NaAg3O2 in Ibam, no. 72 / r2SCAN / electron effective mass: 1.05 mₑ
Mg3TiO2N2 in Fmm2 / r2SCAN+rVV10 / magnetization M: 0.00 μB/atom
ThBi in Fm-3m / r2SCAN+rVV10 / crystallographic density Dx: 10.85 g/cm^3 / energy relative to competing phases: 17 meV per atom / cohesive energy per atom: 5.19 eV atom⁻¹ / N(EF): 0.80 per eV per atom
ScCuAsCl in P-3m1, no. 164 / r2SCAN / static εr: 17.5
BaHgS2 in Pmc21, no. 26 / r2SCAN+rVV10 / lowest optical phonon frequency at Γ: 22 cm⁻¹ / highest optical phonon frequency for q → 0 including the nonanalytic term: 363 cm⁻¹
Ca2CdP2 in Cmc21, no. 36 / r2SCAN+rVV10, for one domain at 0 K / unsigned longitudinal piezoelectric modulus d in the c direction: 19.3 pC/N
HfSnTe4 in Pmn21, no. 31 / HSE06 / theoretical min. direct gap: 0.95 eV
Cs2GeV2O8 in P-3, no. 147 / r2SCAN+rVV10 / enthalpy of formation: -2.37 eV atom⁻¹
LiIr(SO4)2 in C2/m, no. 12 / r2SCAN / electronic dielectric constant: 3.30 / lowest optical phonon frequency at Γ: 110 cm⁻¹ / highest optical phonon frequency for q → 0 including the nonanalytic term: 1333 cm⁻¹ / wavenumber of the lowest infrared-active vibration: 132 cm⁻¹ / static birefringence: 0.97
SbAsO4 in P21/m / r2SCAN / static εr: 15.3
HgSbF3 in R3m, no. 160 / rev-vdW-DF2 / enthalpy of formation: -1.81 eV atom⁻¹
Pt3GeSi5 in Imm2, no. 44 / r2SCAN / enthalpy of formation: -0.39 eV atom⁻¹
potassium calcium iodide in Pnma, no. 62 / r2SCAN+rVV10 / electron effective mass: 1.72 mₑ
HfPtSi in Pnma, no. 62 / r2SCAN / V/N: 16.0 Å³ per atom; vs expt.: volume 15.91 Å³/atom (diffraction)
ruthenium monophosphide in Pnma, no. 62 / r2SCAN / enthalpy of formation: -0.63 eV atom⁻¹
K2NiS2 in Cmc21 / HSE06 / theoretical min. direct gap: 3.00 eV